GGA-PBEsol run on full-Heusler MnPd2Ge finished: volume = 14.3 Å³/atom
Stillinger-Weber (force field) run on Cd4SSeTe2 (space group R3m), biaxially strained by -0.5% in the (0001) plane finished: volume = 29.7 Å³/atom
PET-OMAD-S (machine-learned potential) run on IrIn2 (space group Fm-3m) finished: volume = 21.2 Å³/atom
r²SCAN run on PdTe2 (space group P-3m1) finished: volume = 25.1 Å³/atom; vs measured: volume 23.90 Å³/atom (113 K, diffraction)